Simulation summary

Compound; Space group; System; Method; Remark; Result; experimental value
TiGeSi; Fdd2, no. 43; at 1.5 GPa; LDA; -; electronic DOS in a window of about ±0.2 eV centered on the Fermi energy 0.369 states/eV per atom; -
anti-CdI2-type Ti2O; P-3m1, no. 164; -3% biaxial strain in the (0001) plane; GFN1-xTB (tight binding); -; "electronic DOS in a window of about ±0.2 eV centered on the Fermi energy 2.035 states/eV per atom; avg. Fermi velocity vF 0.772 10⁵ m/s; ΔE vs. the undeformed cell 21.04 meV per atom; mean in-plane normal stress in the tension-positive convention -9.255 GPa"; -
Sr2Pd2In; C2/c; -; LDA; -; electronic DOS in a window of about ±0.2 eV centered on the Fermi energy 0.434 states/eV per atom; -
MnFeAs; P-62m, no. 189; +1.5% biaxial strain in the (10-10) plane, other dimensions held; PBE; doubtful; "electronic DOS in a window of about ±0.2 eV centered on the Fermi energy 0.445 states/eV per atom; spin polarisation in the vicinity of the Fermi level -10.91 %; ΔE vs. the undeformed cell 6.185 meV per atom"; -
rhombohedral Sb; -; +0.5% uniaxial strain along [11-20]; PBEsol; doubtful; electronic DOS in a window of about ±0.2 eV centered on the Fermi energy 0.085 states/eV per atom; -
MoRu; P-6m2, no. 187; -; PBE; -; "electronic DOS in a window of about ±0.2 eV centered on the Fermi energy 0.934 states/eV per atom; avg. Fermi velocity vF 4.880 10⁵ m/s"; -
Rh; Fm-3m, no. 225; -; PBE; -; "electronic DOS in a window of about ±0.2 eV centered on the Fermi energy 1.382 states/eV per atom; avg. Fermi velocity vF 5.811 10⁵ m/s; Voigt–Reuss–Hill shear modulus 147.9 GPa; E_VRH 371.2 GPa; elastic stiffness constant C11 401.4 GPa; elastic stiffness constant C12 178.6 GPa"; shear modulus 147.1 GPa (fcc), Young's modulus 379 GPa (293 K, low reliability), C11 413 GPa (single crystal), C12 193.5 GPa (single crystal, 300 K)
Zr3Mn3Sn2; P-6m2, no. 187; on the lattice of Ti3Mn3Sn2; PBEsol; -; "electronic DOS in a window of about ±0.2 eV centered on the Fermi energy 1.082 states/eV per atom; spin polarisation in the vicinity of the Fermi level -6.51 %; largest local magnetic moment (spin contribution) 2.385 Bohr magnetons"; -
V3Fe3Co2; P-4m2, no. 115; +1% biaxial strain in the (001) plane, other dimensions held; PBEsol; doubtful; "electronic DOS in a window of about ±0.2 eV centered on the Fermi energy 0.858 states/eV per atom; spin polarisation in the vicinity of the Fermi level 9.08 %; largest local magnetic moment (spin contribution) 2.310 Bohr magnetons; ΔE vs. the undeformed cell 3.203 meV per atom; mean in-plane normal stress in the tension-positive convention 4.696 GPa"; -
ordered Sn0.4Si0.1Ge0.5; Imm2, no. 44; -1.5% biaxial strain in the (001) plane; r2SCAN; -; "electronic DOS in a window of about ±0.2 eV centered on the Fermi energy 0.052 states/eV per atom; ΔE vs. the undeformed cell 4.044 meV per atom; mean in-plane normal stress in the tension-positive convention -1.612 GPa"; -
Hf5C2N3; I4/mmm; -; PBEsol; -; electronic DOS in a window of about ±0.2 eV centered on the Fermi energy 0.232 states/eV per atom; -
Li2MgSb; P4/mmm, no. 123; -; PBE+D3(BJ); -; "electronic DOS in a window of about ±0.2 eV centered on the Fermi energy 0.207 states/eV per atom; avg. Fermi velocity vF 8.241 10⁵ m/s"; -
NbSSe; R3m, no. 160; on the lattice of MoSSe; optB88-vdW; -; "electronic DOS in a window of about ±0.2 eV centered on the Fermi energy 0.889 states/eV per atom; avg. Fermi velocity vF 2.299 10⁵ m/s; Voigt–Reuss–Hill shear modulus 24.65 GPa; E_VRH 65.10 GPa; elastic stiffness constant C11 190.4 GPa; elastic stiffness constant C12 70.88 GPa"; -
PtCd2; Fm-3m, no. 225; on the lattice of PtGa2; r²SCAN+SOC; -; "electronic DOS in a window of about ±0.2 eV centered on the Fermi energy 0.308 states/eV per atom; avg. Fermi velocity vF 10.77 10⁵ m/s"; -
Ir3Pb2Se2; R-3m; -; WC; -; electronic DOS in a window of about ±0.2 eV centered on the Fermi energy 0.318 states/eV per atom; -
MgCuPCl; I-4m2, no. 119; -; WC; -; electronic DOS in a window of about ±0.2 eV centered on the Fermi energy 0.469 states/eV per atom; -
Sn2FeNbO6; P4/mmm, no. 123; -; PBEsol; -; "electronic DOS in a window of about ±0.2 eV centered on the Fermi energy 0.342 states/eV per atom; spin polarisation in the vicinity of the Fermi level -61.38 %; largest local magnetic moment (spin contribution) 2.399 Bohr magnetons"; -
HfScAuGa; F-43m, no. 216; on the lattice of LuScAuGa; r2SCAN; -; "electronic DOS in a window of about ±0.2 eV centered on the Fermi energy 1.178 states/eV per atom; avg. Fermi velocity vF 2.297 10⁵ m/s"; -
Fe3Pt2Ni3; Pmmm, no. 47; -; PBE; -; "electronic DOS in a window of about ±0.2 eV centered on the Fermi energy 0.696 states/eV per atom; spin polarisation in the vicinity of the Fermi level -49.45 %; largest local magnetic moment (spin contribution) 2.938 Bohr magnetons"; -
ScNb2AsS4; P-3m1; -; PBEsol; doubtful; electronic DOS in a window of about ±0.2 eV centered on the Fermi energy 0.268 states/eV per atom; -
Cu2Sb; P4/nmm, no. 129; +1.5% biaxial strain in the (001) plane, other dimensions held; LDA; -; "electronic DOS in a window of about ±0.2 eV centered on the Fermi energy 0.285 states/eV per atom; ΔE vs. the undeformed cell 5.683 meV per atom; mean in-plane normal stress in the tension-positive convention 3.567 GPa"; -
NiAg2; Immm, no. 71; on the lattice of NiCu2; r2SCAN; -; "electronic DOS in a window of about ±0.2 eV centered on the Fermi energy 0.351 states/eV per atom; avg. Fermi velocity vF 7.554 10⁵ m/s"; -
Be3Al; P-6m2, no. 187; -; r2SCAN; doubtful: it relaxed to a cell whose proportions differ from the given one's by over 8%; "electronic DOS in a window of about ±0.2 eV centered on the Fermi energy 0.429 states/eV per atom; avg. Fermi velocity vF 7.019 10⁵ m/s"; -
AgNiAsCl; R3m, no. 160; +1.5% biaxial strain in the (0001) plane; PW91; -; "electronic DOS in a window of about ±0.2 eV centered on the Fermi energy 0.690 states/eV per atom; avg. Fermi velocity vF 2.693 10⁵ m/s"; -